Calculated properties

Formula & Symmetry & Case & Theory & Remark & Theoretical band-gap energy [eV] & experimental value \\
\hline
PbGe7 & Pmm2 & - & DFT (r2SCAN) & - & 0.00 & - \\
Ca1 In4 O8 Sr1 & F-43m, #216 & same cell size and shape as SrCaSc4O8 & hybrid DFT (HSE06) & - & 3.82 & - \\
Cu2 Mg1 Te2 & R-3m, #166 & - & WC & - & 0.52 & - \\
Au3 Cu1 & Cmmm, #65 & - & DFT (LDA) & - & 0.00 & Au3 Cu1 (ordered L1_2, Pm-3m): band gap = 0 eV (metallic, no gap) \\
La1 O2 Y1 & R-3m, #166 & pressurized to 3 GPa & hybrid DFT (HSE06) & - & 0.00 & - \\
K2AcLaTe4 & P2/m & - & DD-r²SCANH & - & 2.96 & - \\
Cl2 F2 K1 Ni1 & P4/mmm, #123 & - & PBEsol+U & - & 0.00 & - \\
ZnSnF6 & R-3 & +1.5% biaxial strain in the (0001) plane & hybrid DFT (HSE06) & - & 6.34 & - \\
Ba1 Bi1 O6 P1 & P312, #149 & - & DD-RSH-CAM & - & 4.32 & - \\
ordered Hg0.5Zn0.5Se & P-4m2, #115 & pressurized to 4.5 GPa & DFT (LDA) & doubtful: the gap is so narrow that the bands may be crossed or inverted & 0.04 & - \\
dizirconium carbide (Zr2C) & P-3m1, #164 & same cell size and shape as Nb2C & DFT (r2SCAN) & - & 0.00 & - \\
F2 O3 Sn1 Sr2 & P4/nmm, #129 & - & hybrid DFT (HSE06) & - & 3.50 & - \\
ordered Mg0.5Cd0.5Te & Pmn21, #31 & - & hybrid DFT (HSE06) & - & 2.31 & - \\
ordered VI0.25Br1.75 & P3m1, #156 & - & HSE06+D3(BJ) & not the ground state & 3.77 & - \\
Al1 Li1 Pd1 Ti1 & F-43m, #216 & - & hybrid DFT (HSE06) & - & 1.13 & - \\
Bi1 Cu3 S2 Te2 & Cmm2, #35 & - & vdW-DF-cx & - & 0.00 & - \\
LN-type zinc metatitanate & - & +1.5% biaxial strain parallel to (0001) & hybrid DFT (HSE06) & - & 4.55 & unstrained ZnTiO3 (R-3): band gap = 3.06 eV \\
Au1 Ga2 La1 Zn1 & I-4m2, #119 & - & hybrid DFT (HSE06) & - & 0.00 & - \\
BaBi2S4 & R-3m & - & M05 & - & 2.77 & - \\
LiHg2AlSe4 & I-4 & - & AM05 & - & 0.99 & - \\
Ca6SeSTe4 & C2/m & on the lattice of Sr6SeSTe4 & optB88-vdW & - & 1.84 & - \\
Ge3SSe2 & C2/m & - & HISS+SOC & - & 0.31 & - \\
Cd1 Ge1 I4 & P2/m, #10 & - & hybrid DFT (HSE06) & - & 2.37 & - \\
FeAu3 & Pmmn & - & r²SCAN-L & - & 0.00 & - \\
Cu1 Mg1 Pt1 Ti1 & F-43m, #216 & - & HSE12s & - & 0.00 & - \\
S1 Sb1 Zr2 & R3m, #160 & - & DFT-PBEsol & - & 0.00 & - \\
Ba3 In2 O6 & I4/mmm, #139 & under biaxial strain of +2% in the (110) plane, other dimensions fixed & DFT (r2SCAN) & - & 1.26 & unstrained Ba3 In2 O6 (tetragonal, I4/mmm): band gap = 2.8 eV (powder) \\
B4 Ca1 Y1 & P6/mmm, #191 & same cell size and shape as CaScB4 & HSEsol+SOC & - & 0.00 & - \\
Cr1 Ni2 Pt2 & C2/m, #12 & - & PBEsol+SOC & not the ground state & 0.00 & - \\
Ba1 Cd3 O4 & Cmmm, #65 & - & DFT-PBEsol & - & 0.00 & - \\
chalcopyrite cadmium silicon diphosphide & - & under biaxial strain of +2% in the (100) plane, other dimensions fixed & hybrid DFT (HSE06) & - & 2.14 & unstrained CdSiP2 (I-42d): band gap = 2.2 eV \\
Mg2HgGe & Fm-3m & - & BLYP & - & 0.00 & - \\